PET-OMat-S (machine-learned potential) predicts that Ga7P4N3 (R3m) has a wavenumber of the lowest-lying optical phonon at the Brillouin zone centre (negative if imaginary) of 46.56 cm⁻¹.
r2SCAN meta-GGA predicts that chalcopyrite copper indium selenide has a K0 of 62 GPa. Experiment gives it a bulk modulus of 53.6 GPa (chalcopyrite).
DFT (PBEsol) gives Be2ZnHgS4 (P-42m) (+0.5% biaxial strain in the (001) plane) a strain energy per atom of 0.282 meV per atom and a mean in-plane stress σ∥ (positive = tensile) of 0.505 GPa.
vdW-DF-cx predicts that Ag2CdI4 (I-42m) (+1.2% biaxial strain in the (100) plane) has a wavenumber of the lowest-lying optical phonon at the Brillouin zone centre (negative if imaginary) of 24.36 cm⁻¹.
MS-PBEl gives CsBr3 (caesium tribromide) (P-1) (remark: doubtful: it includes the strain energy of another functional's geometry) an E_form of -1.0 eV/atom. In the lab, CsBr3 (Pnma) shows a formation enthalpy of -432.6 kJ/mol (298.15 K, National Bureau of Standards evaluation of measurements).
r2SCAN meta-GGA predicts that PbBi2SnO6 (R3) has a harmonic mean of the directional hole effective masses of 1.347 m_e.
DFT (PBEsol) gives BaYBS4 (C2/m) (lattice fixed to that of BaBiBS4) (remark: without LO-TO splitting) a highest optical phonon frequency at Γ of 870 cm⁻¹.
LDA (VWN) predicts that Nb3CrC4 (Pm-3m) (+2% isotropic strain within the (001) plane) has an electronic density of states near the Fermi level (within about 0.2 eV) of 0.409 states/eV per atom, a spin polarization around the Fermi energy of 8.13 % and a largest on-site spin moment of 1.944 μB.
r2SCAN+rVV10 predicts that FePt2Hg (P4/mmm) has an electronic density of states near the Fermi level (within about 0.2 eV) of 0.458 states/eV per atom, an avg. Fermi velocity vF of 5.401 10⁵ m/s, a spin polarization around the Fermi energy of -55.74 % and a largest on-site spin moment of 3.461 μB.
DFT (PBEsol) gives CaMnSn (P4/nmm) (remark: not the ground state) a magnetic moment per atom of 1.2 μB per atom.
DFT (PBEsol) gives Fe3Ni (P6_3/mmc) (remark: not the ground state) a computed E_gap of 0.0 eV.
r2SCAN meta-GGA predicts that Ba3Ti2O7 (Fmm2) (-2.25% uniaxial strain along [010], other dimensions held) has a wavenumber of the lowest-lying optical phonon at the Brillouin zone centre (negative if imaginary) of 80.64 cm⁻¹, an average high-frequency dielectric constant of 4.916 and a n∞ (orientational average) of 2.217.